Pb2TeS in P4/mmm
functional: DFT-PBE
remark: doubtful: the cell and its end members may not have kept one structure
energy of mixing ΔE_mix (reference states: PbTe and PbS, both in space group Fm-3m): 84.62 meV atom⁻¹

rhombohedral rubidium lanthanum sulfide RbLaS2 in R-3m
functional: DFT (LDA)
computed smallest direct gap: 2.557 eV

tetragonal ordered CuI0.5Cl0.5 in P-4m2
functional: DFT-PBE
computed band gap: 0.7 eV

epsilon-H2Ti in I4/mmm
functional: DFT-PBE
electronic density of states near the Fermi level (within about 0.2 eV): 0.403 states/eV per atom
mean Fermi velocity ⟨v_F⟩: 2.400 10⁵ m/s
arithmetic mean of the Voigt and Reuss shear moduli: 22.18 GPa
modulus of elasticity (Hill average): 63.21 GPa
elastic tensor component C11: 217.6 GPa
elastic tensor component C12: 104.9 GPa

trigonal ordered AlP0.5Sb0.5 in P3m1, external pressure of 2 GPa
functional: DFT-PBE
electron effective mass m*: 0.17 m0

trigonal AlGeHSr in P3m1
functional: PET-OMAD-S (machine-learned potential)
arithmetic mean of the Voigt and Reuss shear moduli: 37.56 GPa
modulus of elasticity (Hill average): 90.26 GPa
elastic tensor component C11: 130.9 GPa
elastic tensor component C12: 41.15 GPa
elastic tensor component C13: 22.84 GPa
elastic tensor component C33: 59.07 GPa

L12 TiPd3 in Pm-3m, +1.6% uniaxial strain along [001]
functional: DFT-PBEsol
remark: doubtful
electronic density of states near the Fermi level (within about 0.2 eV): 0.323 states/eV per atom

trigonal AlB2N2P in P3m1, biaxial ε_∥ = -1%, (0001) plane
functional: LAK
total energy per atom referenced to zero strain: 3.188 meV atom⁻¹
mean in-plane stress (negative in compression): -5.043 GPa

cubic ordered CsI0.25Cl0.75 in Im-3m
functional: DFT-PBEsol
static relative permittivity: 12

NiCuAl2 in P4/mmm
functional: DFT-PBEsol
electronic density of states near the Fermi level (within about 0.2 eV): 0.222 states/eV per atom
mean Fermi velocity ⟨v_F⟩: 9.342 10⁵ m/s
arithmetic mean of the Voigt and Reuss shear moduli: 69.40 GPa
modulus of elasticity (Hill average): 180.7 GPa
elastic tensor component C11: 200.2 GPa
elastic tensor component C12: 128.1 GPa

cubic ordered Cs0.25K0.75I in Pm-3m
functional: PET-OMAD-S (machine-learned potential)
bulk modulus B_0: 12 GPa

tetragonal ordered Mg0.75Zn0.25O in I4/mmm, biaxial ε_∥ = +2.4%, (001) plane
functional: rigid-ion Morse (force field)
total energy per atom referenced to zero strain: 9.956 meV atom⁻¹
mean in-plane stress (negative in compression): 6.626 GPa

MoSi2-type PdTi2
functional: DFT-PBEsol
remark: without LO-TO splitting
ω_max(Γ): 315 1/cm

Ruddlesden-Popper Ba2SnO4 in I4/mmm, at 4.5 GPa
functional: PET-MAD-S 1.6 (machine-learned potential)
average volume per atom: 16 Å3/atom
observed: Ba2SnO4 (I4/mmm) at ambient pressure: volume = 16.17 Å³/atom (diffraction)

cubic zirconium scandium nitride Zr3ScN4 in Pm-3m
functional: DFT-PBEsol
D_calc: 6.679 g/cm³
mean distance to the closest neighbouring atom: 2.266 Å
length of lattice vector a: 4.533 Å
mean bond length at the Zr site for 6-fold coordination: 2.266 Å
mean bond length at the Sc site for 6-fold coordination: 2.266 Å

orthorhombic yttrium ruthenium silicide YRu2Si2 in Fmmm
functional: PET-OMAD-S (machine-learned potential)
bulk modulus B_0: 147 GPa

hexagonal beryllium hafnium silicide BeHfSi in P63/mmc
functional: TPSS
remark: doubtful: it includes the strain energy of another functional's geometry
formation enthalpy: -0.7 eV/atom

WRu2 in I4/mmm
functional: DFT-PBEsol
electronic density of states near the Fermi level (within about 0.2 eV): 1.210 states/eV per atom
mean Fermi velocity ⟨v_F⟩: 4.310 10⁵ m/s
orientationally averaged unscreened plasma frequency: 7.580 eV
Drude ħω_p (ab-plane component): 8.017 eV
Drude ħω_p (c-axis component): 6.618 eV
direction-averaged ρλ: 4.784 10⁻¹⁶ Ω m²

rhombohedral yttrium magnesium boride Y2MgB6 in R-3m
functional: PET-OMAD-S (machine-learned potential)
bulk modulus B_0: 150 GPa

Mg2ZnO3 in I4/mmm, +0.75% biaxial strain in the (001) plane
functional: PBEsol on HSE06 bands with spin–orbit coupling
electron mobility averaged over all directions at 300 K: 252.6 cm2/V·s
mean μ_e in the strained plane at 300 K: 255.9 cm2/V·s
μ_n (300 K, normal to strain plane): 246.0 cm2/V·s

rock-salt RbF in Fm-3m, at 2 GPa
functional: DFT (LDA)
average volume per atom: 20 Å3/atom
observed: RbF (Fm-3m) at ambient pressure: volume = 22.43 Å³/atom (diffraction)

graphite (C) in P63/mmc, +0.5% biaxial strain in the (0001) plane
functional: GFN1-xTB (tight binding)
total energy per atom referenced to zero strain: 1.974 meV atom⁻¹
mean in-plane stress (negative in compression): 7.311 GPa

PtCu3 in Pm-3m
functional: DFT-PBEsol
arithmetic mean of the Voigt and Reuss shear moduli: 62.12 GPa
modulus of elasticity (Hill average): 169.0 GPa
elastic tensor component C11: 247.1 GPa
elastic tensor component C12: 179.8 GPa
elastic tensor component C44: 93.51 GPa
isotropic Poisson ratio (VRH): 0.361

Pt, uniaxial strain ∥ [110]: +3%
functional: MEAM (force field)
total energy per atom referenced to zero strain: 6.768 meV atom⁻¹
longitudinal stress in uniaxial tension (+) or compression (−): 4.485 GPa

tetragonal Ti-Mo compound TiMo2 in I4/mmm
functional: PET-MAD-S 1.6 (machine-learned potential)
arithmetic mean of the Voigt and Reuss shear moduli: 73.40 GPa
modulus of elasticity (Hill average): 191.2 GPa
elastic tensor component C11: 296.4 GPa
elastic tensor component C12: 95.70 GPa
elastic tensor component C13: 105.7 GPa
elastic tensor component C33: 249.9 GPa

RbCl in Pm-3m, on the lattice of CsCl
functional: DFT-PBEsol
average ε_∞: 2.565
isotropically averaged refractive index n(λ → ∞): 1.601
signed birefringence (n_ε − n_ω): 0.000
observed: unstrained RbCl (Fm-3m): electronic permittivity = 2.18 (square of refractive index), refractive index = 1.494 (powder, at 589 nm, grain immersion in white light)

tetragonal yttrium titanium germanide YTiGe in P4/nmm
functional: DFT (r2SCAN)
orientationally averaged unscreened plasma frequency: 2.519 eV
Drude ħω_p (ab-plane component): 2.786 eV
Drude ħω_p (c-axis component): 1.875 eV
direction-averaged ρλ: 21.29 10⁻¹⁶ Ω m²
ρλ figure of merit for basal-plane transport: 17.62 10⁻¹⁶ Ω m²
ρ_0λ along c: 36.52 10⁻¹⁶ Ω m²

monoclinic W-Nb-Mo compound WNbMo2 in P2/m, cell parameters taken from TaNbMo2
functional: DFT-PBEsol
computed band gap: 0.0 eV

Ge
functional: PET-OMAD-S (machine-learned potential)
arithmetic mean of the Voigt and Reuss shear moduli: 39.44 GPa
modulus of elasticity (Hill average): 97.97 GPa
elastic tensor component C11: 101.6 GPa
elastic tensor component C12: 44.10 GPa
elastic tensor component C44: 48.73 GPa
isotropic Poisson ratio (VRH): 0.242
observed: shear modulus = 52 GPa (300 K), Young's modulus = 131.7 GPa (298 K), C11 = 128.5 GPa, C12 = 47.9 GPa (single crystal, 293 K, ultrasonic), C44 = 67 GPa (single crystal, 293 K, ultrasonic), Poisson's ratio = 0.273 (300 K)

gallium phosphide GaP, biaxial ε_∥ = +0.8%, (001) plane
functional: GW (G₀W₀@PBE)
computed band gap: 2.0 eV
observed: unstrained GaP (zinc blende, F-43m): band gap = 2.26 eV (indirect)

cubic lithium hydride LiH in Fm-3m
functional: DFT (LDA)
longitudinal sound speed in the polycrystalline material: 10.95 km s⁻¹
polycrystalline shear wave velocity: 7.439 km s⁻¹
Debye temperature (elastic): 1235 K
observed: longitudinal speed of sound = 10.67 km/s (polycrystal, 298 K, 6Li isotope, ultrasound), transverse speed of sound = 6.75 km/s (polycrystal, 298 K, 7Li isotope, ultrasound), Debye temperature = 1190 K (calorimetric, 7Li isotope, low-temperature value)

rock-salt CNb in Fm-3m
functional: PBE+SOC
computed band gap: 0.0 eV
observed: band gap = 0 eV (a metal, no gap)